Calculated properties

Calculations on Ba2ZrTiO6 [P4mm] (+1.5% biaxial strain parallel to (110)) with PET-OMAD-S (machine-learned potential) yield a volume of 13.9 Å³ per atom.

Calculations on LaHgAl3 [I4mm] with r²SCAN yield a volume of 21.8 Å³ per atom.

Calculations on MnI2 [C2/m] (ε_[010] = +3.6%, uniaxial) with LDA yield a volume of 31.4 Å³ per atom.

Calculations on InBN2 [P-4m2] with LDA yield a volume of 9.6 Å³ per atom.

With PBE+D3(BJ), we obtain for ZnGeN2 [R-3m] a volume of 9.6 Å³ per atom. As measured, ZnGeN2 (Pna21) has a volume of 11.40 Å³/atom (diffraction).

Calculations on Sr2CaMoO6 [Fm-3m] with PBEsol yield a volume of 13.8 Å³ per atom. Experiment gives Sr2CaMoO6 (P21/c) a volume of 13.79 Å³/atom (diffraction).

With PBE, we obtain for Hf2ZrTiO8 [R3m] (under an applied pressure of 8 GPa) a volume of 10.3 Å³ per atom.

Calculations on PbSiGe2 [P-4m2] with r²SCAN yield a volume of 26.0 Å³ per atom.